{"formula": "thortveitite-type cadmium pyrovanadate", "xc": "DFT-r2SCAN", "average volume per atom [Å^3/atom]": 14, "experiment": "Cd2V2O7 (P-1): volume = 12.79 Å³/atom (296 K, diffraction)"}
{"formula": "RbNa₂BO₃", "sg": "Pmmn, #59", "case": "Ge-for-B substitution (GeB), 1 out of 4", "xc": "DFT-PBE", "theoretical max. energy gap near E_F [eV]": 1.712, "theoretical HOMO-LUMO energy gap ΔE_HL [eV]": 0.654}
{"formula": "W3MoSe4Te3S", "sg": "Pm", "xc": "DFT-PBEsol", "remark": "doubtful", "electron band mass [m0]": 0.43}
{"formula": "BaSrZrTiO6", "sg": "Pmm2", "xc": "SevenNet-0 (machine-learned potential)", "average volume per atom [Å^3/atom]": 14}
{"formula": "ordered W₀.₅Mo₀.₅Te₂", "sg": "Pmn2₁, #31", "case": "nanosheet, 1L", "xc": "PBE+D3(BJ)", "remark": "doubtful: the result may have an error that comes from the set-up or the analysis", "work function φ [eV]": 4.4}
{"formula": "ordered Ga₀.₅Al₀.₅P", "sg": "R3m, #160", "case": "biaxially strained by +4.5% in the (0001) plane ({111} in cubic notation)", "xc": "DFT-PBEsol", "lattice parameter along the a axis [Å]": 4.031, "length of lattice vector c [Å]": 18.50}
{"formula": "MgAl4", "sg": "P-1", "xc": "DFT-PBEsol", "lattice parameter along the a axis [Å]": 2.898, "unit-cell parameter b [Å]": 5.000, "length of lattice vector c [Å]": 6.488, "crystallographic density D_x [g/cc]": 2.541, "mean nearest-neighbor separation [Å]": 2.844, "min. internuclear distance [Å]": 2.830}
{"formula": "2H-MoTe2", "sg": "P63/mmc", "xc": "rev-vdW-DF2", "theoretical max. energy gap near E_F [eV]": 0.657, "theoretical HOMO-LUMO energy gap ΔE_HL [eV]": 0.657, "experiment": "band gap = 0.83 eV (2H hexagonal)"}
{"formula": "TaSiC₂", "sg": "P6₃mc, #186", "case": "neutral Si antisite on the Ta site (SiTa), 32-atom supercell, elemental reference states", "xc": "PET-OMat-S (machine-learned potential)", "E_form [eV]": 0.1}
{"formula": "cubic GeTe", "sg": "Fm-3m", "xc": "PET-MAD-S 1.6 (machine-learned potential)", "average volume per atom [Å^3/atom]": 27, "experiment": "volume = 26.81 Å³/atom (diffraction)"}
{"formula": "zinc-blende MgSe", "sg": "F-43m", "case": "Fe substituting for Mg, 1 in 27", "xc": "DFT-r2SCAN", "remark": "doubtful: it includes the strain energy of another functional's geometry", "substitutional energy [eV]": 2.8}
{"formula": "magnetite (Fe3O4)", "sg": "Fd-3m", "case": "Co substituting for Fe (4-fold site), 1 in 12", "xc": "DFT-PBEsol", "DOS within ~0.4 eV of E_F [states/eV per atom]": 0.605, "spin polarization around the Fermi energy [%]": -39.77, "total spin magnetic moment of the cell [Bohr magnetons]": 16.27, "maximum atom-resolved spin moment [Bohr magnetons]": 3.417}